{"compound": "Ba2LaNbO6", "space_group": "I4/m", "method": "HSE06", "lattice parameter a [angstrom]": 6.057, "c lattice constant [angstrom]": 8.723, "ρ_calc [g cm⁻³]": 6.251, "mean NN distance [angstrom]": 2.186}
{"compound": "rhombohedral Ga5N2AsSb2", "space_group": "R3m", "method": "PBEsol", "single-crystal elastic constant C33 [GPa]": 148.4, "single-crystal elastic constant C44 [GPa]": 26.41, "Voigt-Reuss-Hill Poisson ratio ν_VRH": 0.370, "polycrystalline P-wave velocity [km/s]": 4.073, "transverse wave speed cT in a polycrystalline solid [km/s]": 1.851, "Debye temperature from elastic constants [K]": 229.0}
{"compound": "L21 Fe2MnSi", "system": "-1.6% biaxial strain in the (110) plane", "method": "r2SCAN", "lowest optical phonon frequency at Γ (imaginary shown as negative) [cm⁻¹]": 274.2}
{"compound": "cubic Ca-Cd-Ag-In compound CaCdAgIn", "space_group": "F-43m", "method": "optB86b-vdW", "electronic density of states near the Fermi level (within about 0.2 eV) [states/eV per atom]": 0.343, "mean magnitude of the group velocity on the Fermi surface [10⁵ m/s]": 8.866}
{"compound": "hexagonal cesium scandium sulfide CsScS2", "space_group": "P6_3/mmc", "method": "r2SCAN+D3(BJ)-ATM", "me* [mₑ]": 0.57}
{"compound": "trigonal indium manganese gallium fluoride InMnGaF6", "space_group": "P312", "system": "+3% biaxial strain in the (0001) plane, other dimensions held", "method": "PBEsol+U", "calculated electronic band gap [eV]": 3.47}
{"compound": "orthorhombic Sr-Y-Zn compound SrYZn4", "space_group": "Immm", "method": "r2SCAN", "remark": "without LO-TO splitting", "highest optical phonon frequency at Γ [cm⁻¹]": 182}
{"compound": "monoclinic strontium scandium oxide Sr2Sc2O5", "space_group": "C2/m", "method": "PBEsol", "transverse wave speed cT in a polycrystalline solid [km/s]": 3.556, "Debye temperature from elastic constants [K]": 494.0}
{"compound": "rhombohedral yttrium sulfide Y4S", "space_group": "R-3m", "method": "PBEsol", "lowest optical phonon frequency at Γ (imaginary shown as negative) [cm⁻¹]": 47.09}
{"compound": "orthorhombic lutetium rhodium antimonide Lu2Rh2Sb", "space_group": "Immm", "method": "OFR2", "enthalpy of formation [eV per atom]": -0.88}
{"compound": "Cu2HgSnTeSe3", "space_group": "Cm", "method": "HISS", "calculated electronic band gap [eV]": 0.60}
{"compound": "β′-MoO3", "space_group": "P21/c", "system": "+2% biaxial strain in the (001) plane", "method": "LDA", "calculated electronic band gap [eV]": 1.10, "experimental value": "unstrained MoO3 (orthorhombic alpha-MoO3, Pnma): band gap = 3.2 eV"}
{"compound": "trigonal HfSiCSn", "space_group": "P3m1", "system": "on the lattice of GeSiCSn", "method": "PBEsol", "lowest optical phonon frequency at Γ (imaginary shown as negative) [cm⁻¹]": 93.37}
{"compound": "CrB-type VB", "system": "-2.4% uniaxial strain along [010]", "method": "PBEsol", "cell volume per atom [Å³/atom]": 8.7, "experimental value": "unstrained VB (Cmcm): volume = 9.43 Å³/atom (diffraction)"}
{"compound": "InBiCl6", "space_group": "P312", "method": "rVV10", "cell volume per atom [Å³/atom]": 29.2}
{"compound": "hexagonal Hf-Sn compound Hf2Sn", "space_group": "P6_3/mmc", "method": "MS0", "cell volume per atom [Å³/atom]": 20.8}
{"compound": "tetragonal Bi2OS2", "space_group": "P4/nmm", "system": "+3% biaxial strain in the (110) plane", "method": "HSE06+D3", "cell volume per atom [Å³/atom]": 22.6}
{"compound": "hexagonal NbHfCSb", "space_group": "P6_3mc", "method": "BEEF-vdW", "cell volume per atom [Å³/atom]": 16.8}
{"compound": "orthorhombic Tb-Sc compound TbSc4", "space_group": "Fmmm", "method": "PBEsol", "enthalpy of formation [eV per atom]": 0.03}
{"compound": "rhombohedral GaIn3Se2S2", "space_group": "R3m", "system": "-1% biaxial strain in the (0001) plane", "method": "r2SCAN+D3(BJ)", "strain energy per atom [meV/atom]": 1.735, "average in-plane normal stress (+ tensile, − compressive) [GPa]": -1.056}
{"compound": "monoclinic I2Br", "space_group": "C2", "system": "+2% uniaxial strain along [010]", "method": "rVV10", "cell volume per atom [Å³/atom]": 39.5}
{"compound": "Mg2Al2S2Se3", "space_group": "P-3m1", "method": "HSE06+D3", "cell volume per atom [Å³/atom]": 22.0}
{"compound": "hexagonal rubidium gold copper telluride Rb2AuCuTe2", "space_group": "P-6m2", "method": "MACE-MPA-0 (machine-learned potential)", "single-crystal elastic constant C44 [GPa]": 10.18, "Voigt-Reuss-Hill Poisson ratio ν_VRH": 0.258, "polycrystalline P-wave velocity [km/s]": 2.930, "transverse wave speed cT in a polycrystalline solid [km/s]": 1.673, "Debye temperature from elastic constants [K]": 170.8}
{"compound": "tetragonal Hf-Pd-Ag compound HfPd2Ag", "space_group": "I4/mmm", "system": "on the lattice of HfPd2Cu", "method": "PBEsol", "lowest optical phonon frequency at Γ (imaginary shown as negative) [cm⁻¹]": 134.2}
{"compound": "Ti3WN2", "space_group": "Imma", "method": "HSE12+SOC", "electronic density of states near the Fermi level (within about 0.4 eV) [states/eV per atom]": 0.398}
{"compound": "Cd2Zn2STeSe2", "space_group": "Amm2", "method": "HSE06", "cell volume per atom [Å³/atom]": 26.5}
{"compound": "orthorhombic AgNa2RbSO", "space_group": "Pmn2_1", "method": "r2SCAN", "average distance from S to its 4 nearest neighbors [angstrom]": 2.585}
{"compound": "orthorhombic Pb3GeO", "space_group": "Imma", "method": "r2SCAN", "enthalpy of formation [eV per atom]": -0.23}
{"compound": "orthorhombic cesium rubidium indium bromide CsRbInBr5", "space_group": "Pmmm", "method": "PBEsol", "remark": "doubtful", "mh* (harmonic average over directions) [mₑ]": 1.083}
{"compound": "tetragonal silver indium gallium selenide Ag2InGaSe4", "space_group": "I-42m", "method": "PBEsol", "lowest optical phonon frequency at Γ (imaginary shown as negative) [cm⁻¹]": 31.90}
{"compound": "tetragonal Ag-Pd-Zn compound Ag2Pd3Zn", "space_group": "P4/mmm", "method": "LDA", "cell volume per atom [Å³/atom]": 14.4}
{"compound": "tetragonal lithium cadmium iodide Li2CdI4", "space_group": "P-42m", "system": "+2.4% biaxial strain in the (001) plane", "method": "HSE06", "calculated minimum direct energy gap [eV]": 3.651}